We ran r2SCAN+rVV10 on CrPSe4 in C2/m (at 300 K) and found that its 3rd-order/2nd-order force ratio in percent for thermal displacements with classical statistics is 17, its percent 4-phonon contribution to τ⁻¹ of heat-carrying phonons is 7 and its Wigner coherence term as a percentage of total κL is 2. We ran HSE06+SOC on p-type carriers in SnW2O8 in P2/c (remark: The holes are so heavy that they may hop rather than move in bands, which the calculation assumes) and found that its S at carrier concentration 1e+18 cm⁻³ and T = 300 K is 786 μV K⁻¹, its S at carrier concentration 1e+19 cm⁻³ and T = 300 K is 588 μV K⁻¹, its S at carrier concentration 1e+20 cm⁻³ and T = 300 K is 390 μV K⁻¹ and its S at carrier concentration 1e+21 cm⁻³ and T = 300 K is 195 μV K⁻¹. We ran r2SCAN+rVV10 on Rb2CuTaSe4 in Fddd and found that its volume per atom is 30.3 Å^3/atom. Experiment gives Rb2CuTaSe4 (Fddd) a volume of 31.01 Å³/atom (diffraction). We ran r2SCAN on Sr3SmRhO6 in R-3c and found that its volume per atom is 14.5 Å^3/atom. We ran r2SCAN on dolomite-type BaTi(BO3)2 in R-3 and found that its electron polaron coupling constant α is 5.97, its Fröhlich coupling constant α for holes is 5.24, its hole polaron binding energy is 364 meV and its averaged LO-phonon energy ELO is 69 meV. When CuZn2WO6 in P1 is calculated with r2SCAN (remark: without LO-TO splitting), the top zone-centre optical mode is 843 cm^-1. We ran HSE06+SOC on electrons in rock-salt PbSe in Fm-3m and found that its S at carrier concentration 1e+18 cm⁻³ and T = 900 K is -24 μV K⁻¹, its S at carrier concentration 1e+19 cm⁻³ and T = 900 K is -145 μV K⁻¹ and its S at carrier concentration 1e+20 cm⁻³ and T = 900 K is -137 μV K⁻¹. We ran r2SCAN on CuAsO3 in R-3 (remark: has imaginary modes; may be too low, without LO-TO splitting) and found that its maximum phonon frequency is 674 cm^-1.